DFT results

TaTiSi<sub>2</sub> (Immm) | DFT (PBE) | atomic volume: 15.3 Å³/atom
VInO<sub>4</sub> (Cmmm) | PBEsol0 | theoretical bandgap energy: 2.73 eV
alpha-GeSe | rVV10 | a: 11.31 angstrom | unit-cell parameter b: 3.952 angstrom | cell length c: 4.484 angstrom | volumetric mass density: 5.026 g/cm³ | ⟨d<sub>NN</sub>⟩: 2.615 angstrom | shortest Ge nearest-neighbour distance: 2.615 angstrom; vs experimental value: a = 10.818, b = 3.833, c = 4.388 Å (powder XRD, on the paper's own axes), density 5.6 g/cm³
IrRu<sub>5</sub> (R32), uniaxial strain ε = -3% along [11-20] | AM05 | theoretical bandgap energy: 0.00 eV
SnHf<sub>3</sub>S<sub>8</sub> (P-3m1), +3% (0001) biaxial strain | GLLB-SC | theoretical bandgap energy: 1.79 eV
Tl3Ge (P63/mmc) | r2SCAN meta-GGA (remark: doubtful) | average DOS within approximately ±0.2 eV of the Fermi level: 0.539 states/eV per atom
zinc-blende GaAs (F-43m) | DFT (PBEsol) | bulk elastic modulus: 69 GPa; vs experimental value: bulk modulus 76.9 GPa
Al<sub>2</sub>LuLaO<sub>6</sub> (R32) | DFT-LDA | volumetric mass density: 7.649 g/cm³ | ⟨d<sub>NN</sub>⟩: 1.956 angstrom | a: 5.244 angstrom | cell length c: 12.69 angstrom | average of the 3 shortest interatomic distances from the Lu site: 2.187 angstrom
NiCO3 (R-3c), spins alternating (0001) planes | WC | net spin moment: 0.00 μB per atom
VTiHfN<sub>3</sub> (P3m1), at a pressure of 8 GPa | DFT (PBEsol) | average DOS within approximately ±0.2 eV of the Fermi level: 0.474 states/eV per atom
SnHg2SeTe2 (P-3m1) | TPSS (remark: doubtful: it includes the strain energy of another functional's geometry) | formation enthalpy: -0.15 eV/atom
Al<sub>3</sub>ScN<sub>4</sub> (Cm), +2% (100) biaxial strain | DFT (PBE) | directionally averaged hole effective mass (harmonic mean): 2.470 m_0 | E<sub>strained</sub> − E<sub>unstrained</sub>: 8.518 meV/atom | half-trace of the in-plane stress tensor (compression negative): 5.798 GPa
Cs<sub>2</sub>SiSe<sub>3</sub> (C2/m), +1.8% [001]/[010] shear strain | DFT (PBEsol) | ⟨d<sub>NN</sub>⟩: 2.691 angstrom | shortest Cs nearest-neighbour distance: 3.531 angstrom | longest center-to-vertex distance in the Cs coordination polyhedron: 4.037 angstrom
InTlHg<sub>4</sub>Sr<sub>2</sub> (R-3m), uniaxial strain ε = -3.6% along [0001] | MACE-MPA-0 (machine-learned potential) | atomic volume: 28.1 Å³/atom
IrPt3Ni4Si8 (Pm), +0.8% uniaxial strain along [100] | DFT (PBEsol) | atomic volume: 13.4 Å³/atom
CoRu<sub>7</sub> (Im-3m) | GFN1-xTB (tight binding) | C11: -40.78 GPa | C12: 294.1 GPa | C44: 41.03 GPa
Al<sub>2</sub>NP (P3m1), -2.4% (0001) biaxial strain | PET-OMat-S (machine-learned potential) | softest optical mode frequency at q = 0 (negative if unstable): 174.2 1/cm
TiHfN<sub>2</sub> (C2) | r2SCAN meta-GGA | average DOS within approximately ±0.4 eV of the Fermi level: 0.379 states/eV per atom
SnCdO<sub>3</sub> (R32) | DFT (PBEsol) | a: 5.567 angstrom | cell length c: 14.39 angstrom | volumetric mass density: 7.199 g/cm³ | ⟨d<sub>NN</sub>⟩: 2.110 angstrom | shortest Cd nearest-neighbour distance: 2.188 angstrom | longest center-to-vertex distance in the Cd coordination polyhedron: 2.459 angstrom; vs experimental value: SnCdO3 (perovskite type, Pnma): density 7.615 g/cm³ (X-ray cell volume)
AlGa<sub>2</sub>As<sub>3</sub> (P6<sub>3</sub>mc) | optB88-vdW | atomic volume: 24.1 Å³/atom
SnSi<sub>2</sub>GeO<sub>8</sub> (C2) | DFT (PBEsol) | theoretical minimum direct band gap: 3.370 eV
TaScO<sub>4</sub> (P-1) | HSEsol | theoretical minimum direct band gap: 5.001 eV
AlGa<sub>2</sub>ScO<sub>6</sub> (Cm) | TPSS (remark: doubtful: it includes the strain energy of another functional's geometry) | formation enthalpy: -2.51 eV/atom
Ag<sub>3</sub>LaBa<sub>2</sub>O<sub>6</sub> (P4/mmm), +4.5% (110) biaxial strain | DFT (PBEsol) | strain perpendicular to the (110) plane: -3.533 %